Ga2SbAs [#156] / DFT (PBE) / lattice constant a 4.227 Å / lattice constant c 6.966 Å / density 5.179 g/cm³ / mean distance to the nearest neighbour 2.553 Å
Pd3Ni3GeSi2 [P-6] / DFT (PBEsol) / lattice constant a 6.147 Å / lattice constant c 3.465 Å / density 9.142 g/cm³ / mean distance to the nearest neighbour 2.367 Å / shortest distance from Ni to its first shell of neighbours 2.317 Å / longest distance from Ni to its first shell of neighbours 2.348 Å
Mn2Rb2Ge2O7 [#162] / PBE+U / lattice constant a 5.470 Å / lattice constant c 7.059 Å
MoReO5 [#9], under biaxial strain of +1% in the (100) plane / DFT (PBE) / lattice constant a 12.69 Å / lattice constant b 4.916 Å / lattice constant c 5.512 Å / density 7.138 g/cm³ / mean distance to the nearest neighbour 1.899 Å / shortest distance from Re to its first shell of neighbours 1.861 Å
AlGa3O6 [#8], under biaxial strain of -1.5% in the (001) plane / DFT (PBEsol) / lattice constant a 11.97 Å / lattice constant b 2.962 Å / lattice constant c 5.832 Å / density 5.495 g/cm³ / mean distance to the nearest neighbour 1.850 Å / shortest distance from O to its first shell of neighbours 1.829 Å
TiZr3O8 [#115] / DFT (PBEsol) / lattice constant a 3.537 Å / lattice constant c 10.32 Å / density 5.781 g/cm³ / mean distance to the nearest neighbour 2.031 Å
CdHgSe2 [#156] / DFT (PBE) / lattice constant a 4.405 Å / lattice constant c 7.193 Å / density 6.468 g/cm³ / mean distance to the nearest neighbour 2.692 Å / shortest distance from Cd to its first shell of neighbours 2.685 Å / longest distance from Cd to its first shell of neighbours 2.691 Å
Cu4PtPdCo2 [#99] / DFT (PBE) / lattice constant a 2.683 Å / lattice constant c 14.13 Å / density 10.99 g/cm³ / mean distance to the nearest neighbour 2.555 Å / shortest distance from Pd to its first shell of neighbours 2.613 Å / longest distance from Pd to its first shell of neighbours 2.683 Å
NiIrPt2Si4 [#6], -1.5% uniaxial deformation along [001] / DFT (PBE) / lattice constant a 5.463 Å / lattice constant b 3.551 Å / lattice constant c 5.910 Å / density 10.91 g/cm³ / mean distance to the nearest neighbour 2.391 Å / shortest distance from Ni to its first shell of neighbours 2.365 Å
ZrAs2 [#62], under biaxial strain of +3% in the (100) plane / DFT (PBE) / lattice constant a 6.715 Å / lattice constant b 3.830 Å / lattice constant c 9.400 Å / density 6.624 g/cm³ / mean distance to the nearest neighbour 2.779 Å / shortest distance from As to its first shell of neighbours 2.638 Å; vs lab value: ZrAs2 (Pnma): a = 6.801, b = 3.689, c = 9.027 Å (diffraction, on the paper's own axes)
NiCoSi4 [#12], -1.5% uniaxial deformation along [001] / DFT (PBE) / lattice constant a 12.71 Å / lattice constant b 3.832 Å / lattice constant c 6.511 Å / density 4.899 g/cm³ / mean distance to the nearest neighbour 2.312 Å / shortest distance from Si to its first shell of neighbours 2.292 Å
Ge2BiSbTe5 [#160], under 3 GPa pressure / rev-vdW-DF2 / lattice constant a 4.174 Å / lattice constant c 52.02 Å / density 7.072 g/cm³ / mean distance to the nearest neighbour 2.940 Å / shortest distance from Ge to its first shell of neighbours 2.805 Å / longest distance from Ge to its first shell of neighbours 2.812 Å